DFT results

MnAlF5 in Cmcm, spins alternating (001) planes
functional: PBEsol
a: 3.616 Å
unit cell dimension b: 9.914 Å
lattice constant c: 9.566 Å
ρ: 3.427 g/cm³
mean nearest-neighbour distance: 1.840 Å
experiment: MnAlF5 (Ama2): density = 3.52 g/cm³ (pycnometry); MnAlF5 (Cmcm): a = 3.584, b = 9.854, c = 9.537 Å (diffraction, on the paper's own axes)